DFT results

PET-OMat-S (machine-learned potential) gives ZnGa2S2Se2 (space group P1, #1) a volume of 23.4 Å³ per atom.

DFT-r2SCAN gives Sc2W2C3 (space group C2/m) a volume of 12.9 Å³ per atom.

DFT-r2SCAN predicts that CeN (space group Fm-3m) has a volume of 16.0 Å³ per atom. As measured, it has a volume of 15.73 Å³/atom (diffraction).

r²SCAN+D3(BJ) predicts that Sn2ZnO3 (space group Pmn2_1, #31) has a volume of 18.3 Å³ per atom.

DFT-PBEsol gives Ga3Al2B3P8 (space group P222, #16) a volume of 16.7 Å³ per atom.

MACE-MPA-0 (machine-learned potential) gives Cs2InCrI2Cl4 (space group I4/mmm, #139) a volume of 37.3 Å³ per atom.

DFT-PBEsol predicts that Ti3AlGa (space group Cm) has a volume of 15.8 Å³ per atom.

DFT-HSE06 gives CaIrO3-type MgGeO3 a volume of 9.1 Å³ per atom. Measurements on MgGeO3 (C2/c) find a volume of 10.88 Å³/atom (293 K, diffraction).

PET-OMat-S (machine-learned potential) predicts that BaSr3V2O8 (space group Amm2) has a volume of 14.4 Å³ per atom.

DFT-PBEsol gives SrAs2Se4 (space group P1, #1) a volume of 27.9 Å³ per atom.

DFT-r2SCAN predicts that Cd4HgS2Te3 (space group Cm) has a volume of 31.1 Å³ per atom.

DFT-r2SCAN gives AlTe (space group Fm-3m, #225) a volume of 24.9 Å³ per atom.

DFT-HSE06 predicts that Ba3SrZn8Al2Sn6 (space group Fmm2, #42) has a volume of 24.6 Å³ per atom.

DFT-PBEsol predicts that CsInBr2 (space group C2/c, #15) has a volume of 40.6 Å³ per atom.

DFT-r2SCAN gives La3LuCr4C2Si4 (space group Amm2, #38) a volume of 17.8 Å³ per atom.

PET-OMat-S (machine-learned potential) gives CuMoO4 (space group Cmcm) a volume of 13.5 Å³ per atom. Experimentally, CuMoO4 (P-1) has a volume of 12.68 Å³/atom (diffraction).